DFT results

Ti2CrN (R-3m), in the Zr2CrN lattice; r2SCAN (remark: without LO-TO splitting); maximum zone-center phonon frequency (no LO-TO splitting): 449 cm-1
CuC2N3 (Cmcm); LDA (remark: doubtful: it relaxed to a cell whose proportions differ from the given one's by over 8%; without LO-TO splitting); maximum zone-center phonon frequency (no LO-TO splitting): 2405 cm-1 [experiment: highest zone-centre phonon 2294 cm⁻¹ (powder, Raman and infrared spectroscopy)]